crystal	space group	case	method	remark	result	expt.
Y2InGaC2O2	P3m1	-	SevenNet-0+D3(BJ) (machine-learned potential)	-	C44 29.10 GPa; isotropic Poisson ratio (VRH) 0.363; polycrystalline longitudinal sound velocity 5.988 km/s; isotropic aggregate VS 2.777 km/s; Debye temperature (elastic) 380.0 K	-
Fe4Co4SiGe3	P-1	-	r2SCAN	doubtful	enthalpy of formation -0.08 eV/atom	-
Ba2SrCu3As3	R32	R32 order with 42% unlike pairs	optB88-vdW	-	electronic density of states near the Fermi level (within about 0.4 eV) 0.280 states/eV per atom	-
KNbO3	P4mm	-	r2SCAN	-	V/N 13.0 Å^3/atom	volume = 12.98 Å³/atom (diffraction)
Nb2MoO8	Cmm2	+3% biaxial strain in (001), no Poisson relaxation	PBEsol	-	conduction-band effective mass 0.72 m0	-
SrIrPdO6	P312	-	vdW-DF-cx	-	electronic density of states near the Fermi level (within about 0.2 eV) 0.458 states/eV per atom; spin polarization near the Fermi level 1.94 %; highest spin magnetic moment among all atomic sites 1.040 Bohr magnetons	-
VSn3Se5Te3	P3m1	-	rVV10	-	magnetic moment 0.11 μ_B/atom	-
MgSn3	Pm-3m	-	HSE06	-	theoretical VBM–CBM gap 0.00 eV	-
Ta5VRhNi	Pmm2	-	PBEsol	-	enthalpy of formation -0.19 eV/atom	-
Cu2ZnGeS2Se2	Fmm2	-	SOGGA11	-	V/N 20.4 Å^3/atom	-
VS2H	R3m	+3% uniaxial strain along [1-100]	LDA	doubtful	conduction-band effective mass 1.05 m0	-
ordered W0.75Mo0.25O3	Pmmm	-	LDA	doubtful: it includes the strain energy of another functional's geometry	enthalpy of formation -2.41 eV/atom	-
KMgBiF6	P312	at 3 GPa	r2SCAN	-	conduction-band effective mass 1.38 m0	-
Pd2Cu2Sn	C2/m	-	r2SCAN	-	shortest Pd nearest-neighbour distance 2.670 angstrom; longest Pd–X distance (X = first-shell neighbor) 2.919 angstrom	-
alpha-SnSe	Pnma	-	HSE06+BSE	-	median of the energy distribution of optical transitions 2.873 eV	-
NiAs-type ScTe	P63/mmc	-1.5% biaxial strain in the (10-10) plane, other dimensions held	r2SCAN	doubtful	Fermi velocity averaged over the Fermi surface 3.056 10⁵ m/s	-
LaMnGe	P4/nmm	-	BEEF-vdW	-	electronic density of states near the Fermi level (within about 0.2 eV) 0.862 states/eV per atom; spin polarization near the Fermi level -66.59 %; highest spin magnetic moment among all atomic sites 2.204 Bohr magnetons	ordered moment = 3.58 μB (for Mn, 2 K, neutron powder diffraction)
tetragonal perovskite SrSnO3	-	-1.5% equibiaxial strain in (001)	PBEsol	doubtful	direction-averaged hole mass mh (harmonic mean) 2.214 m0	-
BaVI4	P2/m	-	rev-vdW-DF2	-	enthalpy of formation -1.33 eV/atom	-
Os3Ge	P63/mmc	-	PBEsol	-	enthalpy of formation 0.49 eV/atom	-
C16H12N2O8PtS4	P-1	at a pressure of 6 GPa	r2SCAN+D3(BJ)	-	conduction-band effective mass 1.03 m0	-
Sc3MoHf3N8	R-3m	-	MACE-MPA-0 (machine-learned potential)	-	C44 134.1 GPa; isotropic Poisson ratio (VRH) 0.230; polycrystalline longitudinal sound velocity 6.943 km/s; isotropic aggregate VS 4.111 km/s; Debye temperature (elastic) 594.4 K	-
CsZnP	P-6m2	-	PET-MAD-S 1.6 (machine-learned potential)	-	enthalpy of formation -0.55 eV/atom	-
YIr2P2	P4/nmm	-	LDA	-	V/N 15.6 Å^3/atom	-